Computed values

With DFT-PBEsol, we obtain for GaAl5N3As3 (space group P3m1) (on the lattice of GaAl5N3P3) a C33 of 217.7 GPa, a C44 of 31.64 GPa, a Poisson's ratio (Hill) of 0.364, a longitudinal wave speed cL in a polycrystal of 6.422 km s⁻¹, a transverse acoustic velocity vT in polycrystalline form of 2.968 km s⁻¹ and a Debye temperature from elastic constants of 404.4 K.
With DFT-PBEsol, we obtain for Ni4Cd3Ge3 (space group P2/m, no. 10) (pressurized to 5 GPa) a mean atomic volume of 14.8 A^3/atom.
Calculations on Ge8SSe7 (space group Pm) (+3% biaxial strain in the (001) plane) with HSE06@PBE yield a calculated smallest valence-to-conduction band gap at the same k-point of 1.471 eV.
With DFT-PBEsol, we obtain for RhCuAl2 (space group P4/mmm, no. 123) ((001) plane strained biaxially by -1%) an out-of-plane strain ε⊥ for the (001) orientation of 1.381 %.
Calculations on In2AlSb3 (space group P3m1, no. 156) with DFT-PBEsol yield a Voigt–Reuss–Hill shear modulus of 23.08 GPa, a VRH-averaged elastic modulus E of 59.27 GPa, a C11 of 80.91 GPa, a C12 of 30.86 GPa, a C13 of 25.54 GPa and a C33 of 86.02 GPa.
With PET-OMat-S (machine-learned potential), we obtain for SnWO5 (space group Pmc21, no. 26) ((100) plane strained biaxially by +3%) a mean atomic volume of 18.8 A^3/atom.
With HSE06@PBE, we obtain for Al2GeSiO7 (space group Cm, no. 8) (+1% (001) biaxial strain, out-of-plane dimension fixed) a calculated Eg of 5.20 eV.
Calculations on LiMnO2 (space group Pmmn) (+0.5% biaxial strain in the (010) plane) with DFT (r2SCAN) yield a longest O–neighbour distance in the first coordination sphere of 2.276 Å and an out-of-plane strain ε⊥ for the (010) orientation of -0.501 %.
With rev-vdW-DF2, we obtain for W3VS7Se (space group P3m1, no. 156) a calculated Eg of 0.00 eV.
When CsGeI3 (R3m) is measured, the volume is 42.79 Å³/atom (293 K, diffraction). Calculations on cubic CsGeI3 (space group Pm-3m) with DFT (LDA) yield a mean atomic volume of 37.9 A^3/atom.
As measured, KBr (Pm-3m) has a bulk modulus of 17 GPa (CsCl structure, high-pressure phase, equation-of-state fit extrapolated to zero pressure, high-pressure X-ray diffraction). Calculations on KBr (space group Pm-3m) with PET-MAD-S 1.6 (machine-learned potential) yield a bulk modulus of 16 GPa.
When YNbO4 (C2/c) is measured, the band gap is 4.1 eV. Calculations on YNbO4 (space group P-4m2, no. 115) with hybrid DFT (HSE06) yield a calculated Eg of 3.15 eV.
With DFT-PBE, we obtain for Cd2HfO4 (space group Pbam) a lowest zone-center optical phonon frequency (negative if imaginary) of 49.86 cm^-1.
In experiments on InP (F-43m) at ambient pressure, the volume is 25.41 Å³/atom (diffraction). With DFT-PBEsol, we obtain for WZ InP (pressurized to 1.5 GPa) a mean atomic volume of 24.8 A^3/atom.
Calculations on Zr2Fe2AsI (space group R3m) (at 10 GPa) with DFT-PBE yield a mean atomic volume of 16.8 A^3/atom.
Calculations on B2 HfCo (pressurized to 4 GPa) with MS2 (remark: not the ground state; doubtful) yield a magnetic moment of 0.50 Bohr magnetons per atom.
Calculations on alpha-ThSi2-type LaSi2 (space group I41/amd) with revPBE yield a N(E) within ~0.2 eV of EF of 0.501 states/eV per atom.
Experiment gives unstrained ZnTe (F-43m) a volume of 28.22 Å³/atom (diffraction). Calculations on ZnTe ((001) plane strained biaxially by -1%) with PBE+D3 yield a mean atomic volume of 28.6 A^3/atom.
Calculations on ordered In0.25Al0.75Sb (space group Pmm2, no. 25) with PBE+D3(BJ) yield a mean atomic volume of 30.7 A^3/atom.
With DFT-PBEsol, we obtain for ordered CdS0.5Se0.5 (space group P3m1, no. 156) (+3% (11-20) biaxial strain, out-of-plane dimension fixed) (remark: without LO-TO splitting) a highest-frequency Γ mode without LO–TO splitting of 238 cm^-1.
Calculations on Ni8CN (space group Fm-3m, no. 225) (at the lattice parameters of Fe8CN) with DFT-PBE yield a calculated Eg of 0.00 eV.
Experiment gives TiPtSi (Pnma) a = 6.336, b = 3.802, c = 7.337 Å (powder XRD, on the paper's own axes). Calculations on TiPtSi (space group Pnma, no. 62) ((001) plane strained biaxially by -0.8%) with DFT-PBE yield an a-axis length of 6.323 Å, a cell parameter along the b axis of 3.786 Å, a cell parameter along the c axis of 7.441 Å, a ρ of 10.11 g/cm3, a ⟨dNN⟩ of 2.482 Å and a shortest center-to-vertex distance in the Ti coordination polyhedron of 2.640 Å.
Measurements on Pd (Fm-3m) find a bulk modulus of 190.9 GPa (fcc). With DFT-PBE, we obtain for Pd a bulk modulus of 171 GPa.
In experiments on TiO2 (anatase, I41/amd), the hole mass is 0.8 m_e (298 K). With PW91, we obtain for TiO2-II a direction-averaged hole mass mh (harmonic mean) of 1.528 m_e.